Calculated properties

At the r²SCAN+rVV10 level, PtTe (R-3m) shows an average volume per atom of 24 A^3/atom. As measured, it has a volume of 22.65 Å³/atom (diffraction). According to r²SCAN+rVV10, C2H7CmO8S (P-1) has an average volume per atom of 9 A^3/atom. According to DFT-r2SCAN, Na<sub>6</sub>ZnF<sub>8</sub> (Fm-3m) has an average volume per atom of 13 A^3/atom. According to DFT-r2SCAN, Sn5Sb (P6/mmm) has an average volume per atom of 28 A^3/atom. According to r²SCAN+U, CrTiO<sub>3</sub> (P1) has an average volume per atom of 10 A^3/atom. At the DFT-r2SCAN level, YMoGe (Pnma) shows an average volume per atom of 20 A^3/atom. According to r²SCAN+rVV10, K(NH<sub>3</sub>)OH (C2/m) has an average volume per atom of 10 A^3/atom. According to DFT-r2SCAN, Sr2MgO2Cl2 (I4/mmm) has an average volume per atom of 18 A^3/atom. According to DFT-r2SCAN, Pt9GaAl2 (P4/mmm) has an average volume per atom of 15 A^3/atom. According to r²SCAN+rVV10, NpTe<sub>2</sub>Br<sub>2</sub> (C2/m) has an average volume per atom of 35 A^3/atom. According to r²SCAN+rVV10, NaTl<sub>2</sub>In<sub>3</sub>Cl<sub>6</sub> (C2/m) has an average volume per atom of 28 A^3/atom. According to r²SCAN+rVV10, FrAgCu2Se2 (C2/m) has an average volume per atom of 31 A^3/atom. At the DFT-r2SCAN level, Sc<sub>2</sub>Pd<sub>3</sub>Zn<sub>2</sub> (C2/m) shows an average volume per atom of 17 A^3/atom. According to DFT-r2SCAN, SrNiGeSi2 (I4mm) has an average volume per atom of 18 A^3/atom. According to DFT-r2SCAN, InIrO<sub>4</sub> (P2/c) has an average volume per atom of 12 A^3/atom. At the DFT-r2SCAN level, Ba<sub>2</sub>AgZnSn<sub>2</sub> (P-6m2) shows an average volume per atom of 32 A^3/atom. At the DFT-r2SCAN level, Zr2CuAl3 (Cm) shows an average volume per atom of 17 A^3/atom. At the DFT-r2SCAN level, LiV<sub>3</sub>O<sub>6</sub>(TeO<sub>3</sub>)<sub>2</sub> (P-1) shows an average volume per atom of 13 A^3/atom. Experiment gives LiV3O6(TeO3)2 (P-1) a volume of 12.83 Å³/atom (120 K, diffraction). According to DFT-r2SCAN, Hf3Ni (Pm-3n) has an average volume per atom of 19 A^3/atom. According to DFT-r2SCAN, Pt<sub>2</sub>Ga<sub>2</sub>O<sub>7</sub> (Fd-3m) has an average volume per atom of 10 A^3/atom. According to r²SCAN+rVV10, Y<sub>3</sub>SnSe<sub>2</sub> (Immm) has an average volume per atom of 26 A^3/atom. At the DFT-r2SCAN level, HfTaB2 (Amm2) shows an average volume per atom of 12 A^3/atom. At the r²SCAN+rVV10 level, BaAg<sub>2</sub>GeTe<sub>3</sub>Se (P1) shows an average volume per atom of 31 A^3/atom. At the r²SCAN+rVV10 level, ordered Rb<sub>0.8</sub>Li<sub>0.2</sub>I (R-3m) shows an average volume per atom of 44 A^3/atom.